DFT-PBEsol run on YGaN2 in #115 finished: lattice parameter a = 3.458 Å, lattice parameter c = 4.832 Å, crystal density = 5.363 g cm⁻³, average distance from each atom to its closest neighbor = 2.065 Å, shortest Ga–neighbor distance in the first coordination shell = 2.016 Å, longest Ga–neighbour distance in the first coordination sphere = 2.016 Å
DFT-PBEsol run on TiTaC in R3m finished: ΔHf = -0.64 eV per atom
DFT-PBEsol run on antifluorite lithium oxide (remark: without LO-TO splitting) finished: top zone-centre optical mode = 535 cm⁻¹ [measured: highest zone-centre phonon 520 cm⁻¹ (antifluorite, powder, Raman spectroscopy)]
DFT-r2SCAN run on wurtzite zinc sulfide, biaxial ε∥ = -1%, (11-20) plane finished: electron effective mass = 0.20 m0 [measured: unstrained ZnS (P63mc): electron mass 0.28 m_e (experimental value quoted from Madelung's 1992 compilation)]
PBE0@PBE run on rock-salt potassium iodide finished: calculated band-gap energy = 5.73 eV [measured: band gap 6.0 eV (rocksalt)]
SevenNet-l3i5 (machine-learned potential) run on titanium aluminide in #164 finished: frequency of the lowest Γ-point optical mode (negative values denote imaginary frequencies) = 78.69 cm⁻¹
DFT-r2SCAN run on Hf4C3N in Pm-3m (remark: doubtful: it includes the strain energy of another functional's geometry) finished: ΔHf = -1.44 eV per atom
PW91 run on ruthenium aluminide in #156 finished: density of electronic states g(E) within roughly 0.2 eV on either side of the Fermi level = 0.592 states/eV per atom, Fermi velocity averaged over the Fermi surface = 3.651 10⁵ m/s
SCAN run on cuprite cuprous oxide, biaxial ε∥ = -1.5%, (001) plane finished: mh* (harmonic average over directions) = 0.438 m0, elastic strain energy = 0.423 meV atom⁻¹, mean in-plane stress (negative in compression) = -0.175 GPa [measured: unstrained Cu2O (cuprite, Pn-3m): hole mass 0.575 m_e (time-resolved cyclotron resonance)]
DFT-r2SCAN run on Hf2CuAl in #123 (remark: without LO-TO splitting) finished: top zone-centre optical mode = 294 cm⁻¹
LDA (VWN)+SOC run on fluorite-type lutetium dihydride, biaxial ε∥ = +0.75%, (001) plane finished: density of electronic states g(E) within roughly 0.2 eV on either side of the Fermi level = 0.199 states/eV per atom, Fermi velocity averaged over the Fermi surface = 6.972 10⁵ m/s
DFT-PBE run on tetragonal lead titanate in #99 (remark: doubtful: it includes the strain energy of another functional's geometry) finished: ΔHf = -2.29 eV per atom [measured: formation enthalpy -1198.7 kJ/mol (macedonite, 298.15 K)]